{"formula": "TaMoNiAl9", "sg": "R3", "case": "external pressure of 20 GPa", "xc": "EAM (force field)", "volume [Å³/atom]": 13.9}
{"formula": "ordered Mg0.5Zn0.25Hg0.25Se", "sg": "Cm", "case": "uniaxially strained by -1% along [100]", "xc": "MACE-MPA-0 (machine-learned potential)", "volume [Å³/atom]": 27.1}
{"formula": "C14H12N2O4", "sg": "P-1", "case": "external pressure of 1.5 GPa", "xc": "rVV10", "remark": "doubtful: the cell's symmetry or starting geometry may have kept it from a lower structure", "volume [Å³/atom]": 8.5, "measured": "C14H12N2O4 (P-1) at ambient pressure: volume = 9.58 Å³/atom (150 K, diffraction)"}
{"formula": "ordered Ca2Mg0.5Cd0.5PAs", "sg": "Cm", "case": "ε_biax = +1% in the (001) plane", "xc": "PET-MAD-S 1.6 (machine-learned potential)", "volume [Å³/atom]": 24.8}
{"formula": "Hf5Zn2Al", "sg": "I4/mmm", "xc": "BEEF-vdW", "volume [Å³/atom]": 19.4}
{"formula": "YPd5Al2", "sg": "I4/mmm", "xc": "PET-OMat-S (machine-learned potential)", "volume [Å³/atom]": 16.1}
{"formula": "LaGaO3", "sg": "Pm-3m", "xc": "r2SCAN meta-GGA", "volume [Å³/atom]": 11.7, "measured": "LaGaO3 (Pnma): volume = 11.78 Å³/atom (diffraction)"}
{"formula": "Sc3Rh2Pt", "sg": "P4/mmm", "xc": "HSE03", "volume [Å³/atom]": 16.9}
{"formula": "ordered TaAs0.5P0.5", "sg": "Imm2", "case": "ordered Imm2 structure with 33% unlike-atom pairs", "xc": "DFT (PBEsol)", "volume [Å³/atom]": 16.3}
{"formula": "HfSn2O6", "sg": "P-31m", "xc": "MACE-MPA-0 (machine-learned potential)", "volume [Å³/atom]": 12.4}
{"formula": "AgAlZr2O6", "sg": "Pmm2", "xc": "DFT (PBEsol)", "volume [Å³/atom]": 13.3}
{"formula": "Ti3Pd5", "sg": "P4/mmm", "case": "-1.2% uniaxial strain along [100]", "xc": "r2SCAN meta-GGA", "volume [Å³/atom]": 15.3}
{"formula": "Mo4Co3Ir", "sg": "Pmm2", "case": "at 2 GPa", "xc": "DFT (PBEsol)", "volume [Å³/atom]": 13.0}
{"formula": "Cu2Ni3Sn2", "sg": "C2/m", "case": "+1.5% biaxial strain in the (001) plane", "xc": "PET-OMat-S (machine-learned potential)", "volume [Å³/atom]": 16.3}
{"formula": "indium monoantimonide", "sg": "P63/mmc", "xc": "r2SCAN meta-GGA", "volume [Å³/atom]": 28.6, "measured": "InSb (F-43m): volume = 34.12 Å³/atom (diffraction)"}
{"formula": "ZrTeSe", "sg": "P-3m1", "xc": "r2SCAN+D3(BJ)", "volume [Å³/atom]": 28.1}
{"formula": "ScTa6Nb2", "sg": "P-3m1", "case": "-2% uniaxial strain along [11-20]", "xc": "r2SCAN meta-GGA", "volume [Å³/atom]": 18.5}
{"formula": "Hf2N2Se", "sg": "P63/mmc", "xc": "HSE06 hybrid DFT", "volume [Å³/atom]": 14.7}
{"formula": "Co3CuAl2", "sg": "P3m1", "case": "external pressure of 6 GPa", "xc": "EAM (force field)", "remark": "doubtful: it relaxed to a cell whose proportions differ from the given one's by over 8%", "volume [Å³/atom]": 12.2}
{"formula": "CoFe", "sg": "C2/m", "case": "ε_biax = +1.5% in the (001) plane", "xc": "EAM (force field)", "remark": "doubtful: this method may have relaxed the cell to another structure than the given one", "volume [Å³/atom]": 11.1, "measured": "unstrained CoFe (Pm-3m): volume = 11.66 Å³/atom (diffraction)"}
{"formula": "Cd2ScBiO6", "sg": "R3", "xc": "r2SCAN meta-GGA", "volume [Å³/atom]": 13.1}
{"formula": "TlInF2", "sg": "Amm2", "xc": "PET-MAD-S 1.6 (machine-learned potential)", "volume [Å³/atom]": 21.0}
{"formula": "HfV2C", "sg": "Cmcm", "xc": "DFT (PBEsol)", "volume [Å³/atom]": 12.4}
{"formula": "CuAu-ordered copper indium disulfide", "xc": "DFT (PBEsol)", "volume [Å³/atom]": 20.8, "measured": "CuInS2 (I-42d): volume = 21.20 Å³/atom (diffraction)"}
{"formula": "Sr2Si3O8", "sg": "C2/m", "xc": "MACE-MPA-0 (machine-learned potential)", "volume [Å³/atom]": 11.7}
{"formula": "LaYScAlO6", "sg": "R3", "xc": "r2SCAN+rVV10", "volume [Å³/atom]": 12.3}
{"formula": "Fe3GaCd2", "sg": "P4/mmm", "xc": "DFT (PBEsol)", "volume [Å³/atom]": 14.2}
{"formula": "ordered MgSn0.5Si0.5N2", "sg": "I-42m", "xc": "r2SCAN meta-GGA", "volume [Å³/atom]": 12.1}
{"formula": "Sc3As2Bi", "sg": "P63/mmc", "xc": "r2SCAN meta-GGA", "volume [Å³/atom]": 22.6}
{"formula": "TaTe2", "sg": "R3m", "case": "at 6 GPa", "xc": "r2SCAN+rVV10", "volume [Å³/atom]": 24.4, "measured": "TaTe2 (C2/m) at ambient pressure: volume = 26.32 Å³/atom (diffraction)"}
{"formula": "Sr2Cu3O5", "sg": "Cmmm", "case": "+2% biaxial strain in the (010) plane", "xc": "r2SCAN meta-GGA", "volume [Å³/atom]": 13.5}
{"formula": "MgCeRu2P2", "sg": "P-3m1", "xc": "r2SCAN+rVV10", "volume [Å³/atom]": 16.2}